Computed values

Compound  Space group  System  lab value  Method  Remark  Result
monoclinic BiVO4  -  -  density 6.95 g/cm³ (clinobisvanite, from X-ray cell), a = 5.194, b = 5.09, c = 11.697 Å (monoclinic clinobisvanite, I2/b setting, on the paper's own axes)  DFT-PBE  -  mass density 7.041 g cm⁻³; average distance from each atom to its closest neighbor 1.910 Å; lattice parameter a 11.70 Å; b-axis length 4.842 Å; unit-cell edge length c 5.479 Å; interaxial angle β in the conventional cell 100.1 °
diamond cubic Si  #227  -  shear modulus 66.6 GPa (isotropic aggregate from single-crystal elastic constants), Young's modulus 163 GPa (single crystal, listed for {111} crack plane), C11 166 GPa (cubic, single crystal, 298 K), C12 64 GPa (cubic, single crystal, 298 K), C44 79.62 GPa (diamond, 298 K, p-type, 410 ohm cm, ultrasound), Poisson's ratio 0.22 (diamond, single crystal)  Tersoff (force field)  -  Voigt–Reuss–Hill shear modulus 51.67 GPa; Young's modulus (Voigt–Reuss–Hill average) 131.8 GPa; elastic constant C11 142.5 GPa; elastic constant C12 75.38 GPa; elastic constant C44 69.01 GPa; Poisson's ratio (Voigt–Reuss–Hill average) 0.275
monoclinic MgZnGeO4  #12  -  -  DFT (r2SCAN)  -  lattice parameter a 10.37 Å; b-axis length 6.002 Å; unit-cell edge length c 4.973 Å; mass density 4.858 g cm⁻³; average distance from each atom to its closest neighbor 1.853 Å; interaxial angle β in the conventional cell 90.12 °
trigonal In2GaTe3  #164  -  -  DFT-PBE  -  DOS within ~0.4 eV of EF 0.418 states/eV per atom
Th2S3-type Ti2O3  Pnma  (100) surface, 7.8 Å film  Ti2O3 (R-3c): work function 3.9 eV (single crystal, (10-12) face, UHV cleaved)  DFT-PBEsol  -  work function φ 4.56 eV
monoclinic SnPtS2Se2  #10  2D sheet, 2 layers  -  DFT (LDA)  -  EA 5.02 eV
monoclinic SeS2  #5  -  -  revPBE+D3(BJ)  doubtful: it relaxed to a cell whose proportions differ from the given one's by over 8%  Voigt–Reuss–Hill shear modulus 18.11 GPa; Young's modulus (Voigt–Reuss–Hill average) 43.93 GPa; ΔH_mix from the P3221 end members Se and S 26.74 meV per atom; Poisson's ratio (Voigt–Reuss–Hill average) 0.213
monoclinic BaNCSCl (010)  #11  7.0 Å film  -  PBEsol+D3  -  computed lowest direct bandgap 3.881 eV
chalcopyrite AgGaS2 (110)  #122  6.0 Å film  bulk AgGaS2 (chalcopyrite, I-42d): band gap 2.55 eV  HSE06@PBE  -  computed lowest direct bandgap 2.841 eV
triclinic Ru3Ga4  #2  Hg_Ga center (6-fold site), under -0.5% of biaxial strain in the (100) plane, 1 in 20  -  DFT (r2SCAN)  -  DOS within ~0.4 eV of EF 0.681 states/eV per atom
orthorhombic Li3MnO2F2  #65  Ni_Mn center, 1 in 4  -  HSE03  doubtful  computed maximum bandgap in the neighbourhood of the Fermi energy 2.552 eV
orthorhombic BaCl2  -  -  density 3.9 g/cm³ (given as relative density), a = 7.878, b = 4.736, c = 9.436 Å (polycrystal, 295 K, X-ray diffraction, on the paper's own axes)  DFT-PBEsol  -  mass density 4.079 g cm⁻³; average distance from each atom to its closest neighbor 3.080 Å; lattice parameter a 7.766 Å; b-axis length 4.678 Å; unit-cell edge length c 9.334 Å; average distance between Cl and its 3 nearest neighbours 3.119 Å
C40 NbSi2  P6422  (0001) surface, 8.8 Å film  -  DFT (r2SCAN)  -  surface energy γ 2.38 J/m2
orthorhombic Li2AgSb (100)  #63  8.1 Å film  -  HSE06@PBE  -  EA 2.96 eV
tetragonal Zr3Ga2 (100)  #127  10.9 Å film  -  DFT-PBEsol  -  work function φ 3.75 eV
rocksalt SnSe (110)  #225  4.2 Å film  bulk SnSe (orthorhombic, Pnma): smallest direct gap 1.2 eV (300 K)  hybrid DFT (HSE06)  -  computed lowest direct bandgap 1.961 eV
CrMnO4  Cmmm  neutral O vacancy (next to 1 Cr and 2 Mn), 24-atom cell  -  DFT-PBEsol  -  average nearest-neighbor outward relaxation at the defect site 0.171 Å; maximum host-atom displacement 0.272 Å
triclinic AlCu  #2  -  -  DFT-PBE  -  DOS within ~0.4 eV of EF 0.217 states/eV per atom
orthorhombic CoNiSi2 (010)  #26  5.8 Å film  -  DFT-PBE  -  surface energy γ 2.95 J/m2
OsS2  Pnnm  (100) surface, 18.0 Å film  -  DFT-PBE  doubtful: it includes the strain energy of another functional's geometry  surface energy γ 2.07 J/m2
cubic Ni4SiGeO8  #216  -  -  PET-OMat-S (machine-learned potential)  -  bulk modulus B 182 GPa
hexagonal CsRbMg2Cl6  #187  -  -  DFT (LDA)  -  directional harmonic mean hole mass ⟨1/mh*⟩⁻¹ 2.032 m0
monoclinic Si5GeN8  #6  neutral Ge_i center, 28-atom cell  -  GFN1-xTB (tight binding)  doubtful  computed maximum bandgap in the neighbourhood of the Fermi energy 1.413 eV
rhombohedral Al4C3  #166  N_C center (4-fold site), under -1.5% of biaxial strain in the (0001) plane, 1 in 12  -  DFT-PBEsol  doubtful  total spin moment per cell 0.120 μB; maximum atom-resolved spin moment 0.005 μB
GaAlN2  -  (11-20) thin film, about 8 Å thick  -  DFT-PBE  -  ionisation energy 5.68 eV
zincblende AlP (110)  -  5.8 Å film  -  hybrid DFT (HSE06)  -  EA 5.06 eV
tetragonal Sr2AgO4 (001)  #139  12.5 Å film  -  vdW-DF  -  work function φ 4.04 eV
zincblende CdO (110)  -  14.6 Å film  CdO (Fm-3m): mean surface energy 0.5 J/m² (rough surface enthalpy from heat of dissolution of powder, heat of solution calorimetry)  MACE-MPA-0 (machine-learned potential)  -  surface energy γ 0.71 J/m2
monoclinic Nb4V2C3N3 (100)  #12  9.1 Å film  -  DFT-PBE  doubtful: it includes the strain energy of another functional's geometry  surface energy γ 2.27 J/m2
tetragonal NaLuO2  #141  -  -  MACE-MPA-0+D3(BJ) (machine-learned potential)  -  ΔEf -3.12 eV atom⁻¹
BeGeAs2  R3m  (11-20) surface, 3.9 Å film  -  DFT-PBE  -  ionisation energy 5.35 eV
rocksalt MnO  #225  -  -  DFT-PBEsol  not the ground state  net magnetic moment μ 2.25 μB/atom